DFT results

AgCRuY₂ (No. 123), yttrium-site lanthanum (LaY), 1 of 12 replaced by DFT (PBEsol) -> substitutional energy 0.58 eV
Zr6GaSb2 (P-62m) by DFT (PBEsol) -> Debye temperature (elastic) 347.5 K
SrMnF6 (R-3m), (11-20) surface, 10.7 Å film by DFT (PBEsol) -> E_vac − E_CBM 6.23 eV
Al₃Mn₄ (101) surface (No. 139), 8.4-Å-thick slab by DFT (PBEsol) -> total magnetic moment per atom 0.54 Bohr magnetons per atom
CoPt2Ni3 (P3m1) by EAM (force field) -> bulk modulus K 188 GPa
Mg₂Tl (No. 189) by HSE06 hybrid DFT -> computed band-gap energy 0.00 eV
C40 chromium disilicide, silicon-site bromine (BrSi), 1 of 18 replaced by DFT (PBEsol) -> substitutional energy 5.25 eV
AsGaIn₂Sb₂ (100) surface (No. 119), 6.6-Å-thick slab by DFT (PBEsol) (remark: doubtful) -> electron work function 4.57 eV
rock-salt lead selenide (No. 225), lead-site zirconium (ZrPb), 1 of 16 replaced by r²SCAN+rVV10 (remark: doubtful) -> substitutional energy -0.64 eV
CaSnO3 (P21/c) by Hartree-Fock -> computed largest energy gap near the Fermi level 12.81 eV, computed energy separation between the highest filled and lowest empty states 12.81 eV; vs measured: CaSnO3 (Pnma): band gap 4.4 eV (powder, diffuse reflectance)
NbV₅W₄ (No. 123) by HSE06 hybrid DFT (remark: doubtful: it includes the strain energy of another functional's geometry) -> formation enthalpy -0.06 eV/atom
ordered Cs₀.₅Rb₀.₅SrCl₃ (No. 65) by PBEsol+D3(BJ) -> Debye temperature (elastic) 187.2 K
ordered Mg₀.₅Zn₀.₅O (100) surface (No. 51), 14.8-Å-thick slab by HSE06 hybrid DFT -> average nearest-neighbor distance 2.102 Å, film thickness t from the outermost nuclear positions 12.78 Å, minimum atomic pair distance r_min 2.064 Å
MoOCl₃ (molybdenum oxytrichloride) (No. 14), molybdenum-site tantalum (TaMo), 1 of 8 replaced by rVV10 -> net spin magnetic moment per cell 7 Bohr magnetons, largest on-site spin moment 0.444 Bohr magnetons
Ti3Nb2Ge3 (P63/mcm), Hf substituting for Ti, 1 in 12 by DFT (PBEsol) -> substitutional energy -0.18 eV
In₂SnTe (No. 122), tin-site phosphorus (PSn), 1 of 8 replaced by HSE06 hybrid DFT (remark: doubtful: it includes the strain energy of another functional's geometry) -> substitutional energy 0.18 eV
monoclinic V6C5 (C2/m), (110) surface, 4.2 Å film by r2SCAN meta-GGA -> DOS within ~0.2 eV of EF 0.736 states/eV per atom
Ge₄InLa₂Pt₃ (No. 115), neutral lanthanum-on-platinum antisite (LaPt) (4-fold site), 30-atom supercell, referenced to the pure elements by PET-OMAD-S (machine-learned potential) (remark: doubtful: the cell, or its vacuum, may be too small for this result) -> defect formation enthalpy ΔHf 1.47 eV
Li4Ba2As3P (Amm2) by r2SCAN meta-GGA -> formation enthalpy -1.00 eV/atom
Hf₃N₅NbTi (No. 160), neutral hafnium-on-niobium antisite (HfNb), 40-atom supercell, referenced to the pure elements by r²SCAN+D3(BJ) (remark: doubtful) -> defect formation enthalpy ΔHf -1.75 eV
Ge₄NiPt₂ (No. 166), neutral germanium vacancy (VGe) (6-fold site), 28-atom supercell, referenced to the pure elements by SevenNet-l3i5 (machine-learned potential) -> defect formation enthalpy ΔHf 1.75 eV
ordered Sn₀.₅Si₂Ge₁.₅C (No. 8), silicon-site bismuth (BiSi) (next to 2 C), 1 of 12 replaced by PET-OMat-S (machine-learned potential) -> substitutional energy 1.10 eV
V5Se4 (I4/m), Lu substituting for V (12-fold site), 1 in 15 by HSE06 hybrid DFT (remark: doubtful: it includes the strain energy of another functional's geometry) -> substitutional energy 1.40 eV
NbSbTa₂ (No. 131), neutral tantalum-on-niobium antisite (TaNb), 32 atoms/cell by HSE06 hybrid DFT -> DOS within ~0.4 eV of EF 0.370 states/eV per atom
Cu4ZnAl (C2/m) by vdW-DF2 (remark: doubtful) -> DOS within ~0.4 eV of EF 0.260 states/eV per atom
Ag₃CuLa₄ (110) surface (No. 123), 5.2-Å-thick slab by HSE06 hybrid DFT -> computed band-gap energy 0.00 eV
ordered Sn₁.₇₅Si₀.₂₅GeC (No. 8) by PET-MAD-S 1.6 (machine-learned potential) -> formation enthalpy 0.50 eV/atom
TiFe2In (P4/mmm), (110) surface, 4.2 Å film by DFT (PBEsol) (remark: doubtful) -> average nearest-neighbor distance 2.433 Å, film thickness t from the outermost nuclear positions 3.023 Å, minimum atomic pair distance r_min 2.333 Å
CuS2 (R-3m), (11-20) surface, 12.7 Å film by vdW-DF-C09 -> computed band-gap energy 0.00 eV; vs measured: bulk CuS2 (Pa-3): band gap 0 eV (a metal, no gap)
MgSnSr (001) surface (No. 62), 4.4-Å-thick slab by HSE06 hybrid DFT -> E_vac − E_VBM 2.86 eV
Ba3SrNb2O9 (P-3m1), Sn substituting for Nb, 1 in 4 by DFT-LDA (remark: doubtful: it includes the strain energy of another functional's geometry) -> substitutional energy 6.60 eV
BaAgInP2 (C2/m), (001) surface, 9.1 Å film by PET-OMat-S (machine-learned potential) -> E_surf 0.23 J/m²